trigonal CsNa₂O₈P₂Sc [P3̄m1, No. 164]
functional: r²SCAN
remark: doubtful
harmonic mean of the directional hole effective masses: 2.588 m_e

tetragonal Al₃CuRu₂ [P4/mmm, No. 123]
functional: PBEsol
compression modulus: 181 GPa

tetragonal ClHgTl [P4/nmm, No. 129]
functional: r²SCAN
cell length a: 4.495 Å
c-axis lattice parameter: 9.021 Å
volumetric mass density: 8.025 g/cm^3
average distance from each atom to its closest neighbor: 3.038 Å
average distance d_avg from Hg to the 4 nearest atoms: 3.178 Å

alpha-quartz silicon dioxide [P3₂21, No. 154], +1% uniaxial strain along [0001]
functional: HSE06
calculated VBM–CBM gap: 7.79 eV
experimental value: unstrained SiO2 (quartz, P3121): band gap 9.0 eV (approximate)

hexagonal Al₃Ta₄ [P6/mmm, No. 191]
functional: r²SCAN
volumetric mass density: 11.54 g/cm^3
average distance from each atom to its closest neighbor: 2.641 Å
cell length a: 5.113 Å
c-axis lattice parameter: 5.116 Å
mean radius of the first coordination shell around the tantalum site: 3.014 Å

Al3PSb2 [Imm2]
functional: HSE06
calculated VBM–CBM gap: 1.46 eV

cubic nickel germanate (Ni₂GeO₄) [Fd3̄m, No. 227], -2% biaxial strain in the (001) plane
functional: rigid-ion Morse (force field)
min. optical phonon freq. at Γ (imag. as negative): 153.4 cm^-1

hexagonal HgS₂Sn [P6₃mc, No. 186]
functional: rVV10
effective mass of electrons: 0.26 m_e

tetragonal AgCaO₄Sb [I4̄, No. 82]
functional: B1WC
calculated VBM–CBM gap: 2.49 eV

hexagonal NTi₂Zn [P6₃/mmc, No. 194], -2.4% uniaxial strain along [1-100]
functional: r²SCAN
mean atomic volume: 12.8 Å³ per atom

Bi2Ti4O11 [C2/m], -2% biaxial strain in the (001) plane
functional: HSE06
remark: without LO-TO splitting
highest optical phonon frequency at Γ: 925 cm^-1

Ti3Ru [Fm-3m]
functional: LDA (VWN)
electronic DOS in a window of about ±0.2 eV centered on the Fermi energy: 1.875 states/eV per atom
Fermi velocity averaged over the Fermi surface: 2.931 10⁵ m/s
highest spin moment of any atom: 0.000 Bohr magnetons

orthorhombic Nb₄Ni [Fmmm, No. 69], at 8 GPa
functional: PBEsol
remark: without LO-TO splitting
highest optical phonon frequency at Γ: 269 cm^-1

monoclinic Au₂In₂S₃Se [C2, No. 5]
functional: r²SCAN+SOC
mean atomic volume: 25.4 Å³ per atom

rhombohedral calcium zirconium oxide (CaZrO₃) [R3c, No. 161]
functional: MS-B86bl
harmonic mean of the directional hole effective masses: 2.489 m_e

wurtzite gallium(III) phosphide, -1.5% biaxial strain in the (11-20) plane
functional: r²SCAN
calculated VBM–CBM gap: 1.44 eV
experimental value: GaP (P63mc): band gap 2.19 eV (nanostructure, film, 10 K, photoluminescence excitation)

MgCdZn2S4 [I-42m], +1.5% uniaxial strain along [110], other dimensions held
functional: r²SCAN
average distance from each atom to its closest neighbor: 2.396 Å
d_min(Zn–first shell): 2.361 Å
first-shell Zn bond distance (max.): 2.371 Å

tetragonal CdF₂I₂Rb₂ [I4/mmm, No. 139]
functional: WC
effective mass of electrons: 0.38 m_e

Mo2Ru2CN [Imm2]
functional: PBEsol
calculated VBM–CBM gap: 0.00 eV

monoclinic Ga₂S₂Te₂Zn [C2, No. 5]
functional: HSE06
ΔH_f: -0.64 eV atom⁻¹

monoclinic CN₃Nb₂Ta₂ [Pm, No. 6]
functional: SevenNet-l3i5 (machine-learned potential)
G_H: 184.1 GPa
VRH-averaged elastic modulus E: 465.6 GPa
Poisson's ratio (Hill): 0.265
longitudinal wave speed c_L in a polycrystal: 7.159 km/s
transverse sound velocity v_t of the polycrystalline aggregate: 4.049 km/s
θ_D from elastic constants: 600.5 K

monoclinic GaKSe₂ [C2/c, No. 15], +0.8% biaxial strain in the (001) plane
functional: r²SCANh
calculated direct band gap: 3.525 eV

rhombohedral NiO₂Pd [R3̄m, No. 166], +0.5% biaxial strain in the (0001) plane
functional: r²SCAN
min. optical phonon freq. at Γ (imag. as negative): 146.6 cm^-1

tetragonal AlAs₂Ga₂N [I4̄m2, No. 119]
functional: PET-OMat-S (machine-learned potential)
ΔH_f: -0.20 eV atom⁻¹

cubic Al₂CoIr [Fm3̄m, No. 225], on the lattice of IrRhAl2
functional: HSE06
net magnetic moment μ: 0.23 μB per atom

hexagonal Ag₃Si₂Sr [P6/mmm, No. 191]
functional: PBEsol
min. optical phonon freq. at Γ (imag. as negative): 70.62 cm^-1

tetragonal Ir₂Si [I4/mmm, No. 139], on the lattice of Pt2Si
functional: HSEsol
calculated VBM–CBM gap: 0.00 eV

rhombohedral Cd₃Mg₂SeTe₄ [R3m, No. 160], +2.4% biaxial strain in the (10-10) plane, other dimensions held
functional: r²SCAN
min. optical phonon freq. at Γ (imag. as negative): 23.61 cm^-1

tetragonal GaOTi [P4/nmm, No. 129]
functional: HSE06
compression modulus: 100 GPa

elpasolite-type AlCs₂F₆Na, +2% biaxial strain in the (001) plane
functional: DD-r²SCANH
calculated direct band gap: 12.49 eV

LaNiSi [Fdd2]
functional: SCAN+rVV10
mean atomic volume: 20.0 Å³ per atom

hexagonal Ga₂PtRhTi₂ [P6̄m2, No. 187]
functional: rVV10
ΔH_f: -0.71 eV atom⁻¹